Simulation summary

Within DFT-LDA, α-Sr$_3$P$_2$O$_8$ (+1.6% biaxial strain parallel to (0001), zero out-of-plane strain) is found to have a calculated band gap of 5.51 eV.

RbLiNb2O6 [R3] (on the lattice of KLiNb2O6) was studied in r2SCAN meta-GGA, where its calculated band gap equals 4.41 eV.

Within revPBE, fcc elemental tantalum is found to have a calculated band gap of 0.00 eV. When Ta (Im-3m) is measured, the band gap is 0 eV (a metal, no gap).

Within GGA-PBE, tetragonal ordered Sr$_{0.5}$Ca$_{0.5}$TiO$_3$ [P4/mmm] is found to have a calculated band gap of 1.86 eV.